{"formula": "rock salt silver monochloride", "sg": "#225", "xc": "DFT (r2SCAN)", "computed smallest valence-to-conduction band gap at the same k-point [eV]": 3.539, "lab value": "smallest direct gap 5.1 eV (roughly, at an unstated temperature, from the absorption edge)"}
{"formula": "gaspéite (nickelous carbonate)", "case": "+2% strain applied along the [112̄0] axis", "xc": "DFT-PBEsol", "highest spin magnetic moment among all atomic sites [Bohr magnetons]": 1.514, "E_strained − E_unstrained [meV per atom]": 2.359, "axial stress under uniaxial loading (tensile positive) [GPa]": 4.539, "lab value": "NiCO3 (R-3c): ordered moment 1.9 μB (for Ni, at 4.5 K, by neutron diffraction, on a powder)"}
{"formula": "Si₄GeSn₃", "sg": "#160", "case": "+0.8% isotropic strain within the (0001) plane", "xc": "PET-MAD-S 1.6 (machine-learned potential)", "E_strained − E_unstrained [meV per atom]": 1.175, "average in-plane stress (tensile positive) [GPa]": 0.920}
{"formula": "InGaNSb", "sg": "#26", "case": "uniaxially strained by +2% along [001], zero transverse strain", "xc": "PET-OMAD-S (machine-learned potential)", "E_strained − E_unstrained [meV per atom]": 3.859, "axial stress under uniaxial loading (tensile positive) [GPa]": 2.908}
{"formula": "GeSi₃O₈", "sg": "#81", "xc": "DFT-PBE", "heat of formation [eV/atom]": -2.47}
{"formula": "Lu2TaNbO8", "sg": "Immm", "case": "-1.2% uniaxial strain along [001]", "xc": "DFT (r2SCAN)", "cell parameter a [Å]": 6.422, "cell length b [Å]": 6.848, "cell length c [Å]": 6.947, "volumetric mass density [g/cm^3]": 8.173, "average distance from each atom to its closest neighbor [Å]": 2.013, "distance from tantalum to the closest atom in its first coordination shell [Å]": 1.950}
{"formula": "FeCuSi2", "sg": "Pmn21", "xc": "DFT-PBEsol", "magnetization M [Bohr magnetons per atom]": 0.24}
{"formula": "scandium orthoaluminate", "sg": "#161", "xc": "DFT (r2SCAN)", "computed smallest valence-to-conduction band gap at the same k-point [eV]": 5.427}
{"formula": "BaCa₂PAs", "sg": "#99", "xc": "DFT-PBE", "volume [Å³/atom]": 36.7}
{"formula": "γ-H₂CdO₂", "case": "-2% strain applied along the [100] axis", "xc": "DFT-PBEsol", "E_strained − E_unstrained [meV per atom]": 0.508, "axial stress under uniaxial loading (tensile positive) [GPa]": -0.768}
{"formula": "cadmium dichloride", "sg": "#225", "xc": "DFT-PBE", "remark": "doubtful: it includes the strain energy of another functional's geometry", "relative energy vs. the R3̄m polymorph [meV per atom]": 219.3}
{"formula": "InGaP₂", "sg": "#115", "case": "cell parameters taken from InGaAs₂", "xc": "PET-MAD-S 1.6+D3(BJ) (machine-learned potential)", "isotropic shear modulus μ (Hill approximation) [GPa]": 37.20, "VRH Young's modulus [GPa]": 87.70, "elastic tensor component C11 [GPa]": 99.66, "elastic tensor component C12 [GPa]": 7.65, "elastic tensor component C13 [GPa]": 28.08, "elastic tensor component C33 [GPa]": 82.79}